{"formula": "hexagonal CrIr3", "sg": "P6_3/mmc", "xc": "LDA", "remark": "doubtful", "volume [Å³/atom]": 13}
{"formula": "4H-silicon carbide", "sg": "P6_3mc", "xc": "HSE06", "volume [Å³/atom]": 10, "expt.": "SiC (51-layer polytype, R3m): volume 10.34 Å³/atom (diffraction)"}
{"formula": "tetragonal SnGeSi2N4", "sg": "I-4", "xc": "PET-OMat-S (machine-learned potential)", "formation energy [eV/atom]": -0.3}
{"formula": "CoPd", "sg": "Pmma", "case": "-1.5% biaxial strain in the (001) plane", "xc": "PBEsol", "net magnetic moment [μB/atom]": 1.1, "expt.": "unstrained CoPd (Fm-3m): saturation moment per atom 1.16 μB (extrapolated to 0 K and infinite field, magnetic induction)"}
{"formula": "Sr3Mg3In2Ga", "sg": "P-62m", "xc": "LDA", "volume [Å³/atom]": 28}
{"formula": "monoclinic Ca2IrGaO6", "sg": "C2/m", "case": "biaxially strained by +0.75% in the (010) plane", "xc": "r²SCAN", "net magnetic moment [μB/atom]": 0.2}
{"formula": "Mo2CoPtAl8", "sg": "R3", "case": "-3% biaxial strain in the (10-10) plane", "xc": "r²SCAN", "volume [Å³/atom]": 14}
{"formula": "β-Li3TaO4", "sg": "C2/c", "case": "at 2.5 GPa", "xc": "r²SCAN", "volume [Å³/atom]": 9, "expt.": "Li3TaO4 (C2/c) at ambient pressure: volume 9.39 Å³/atom (diffraction)"}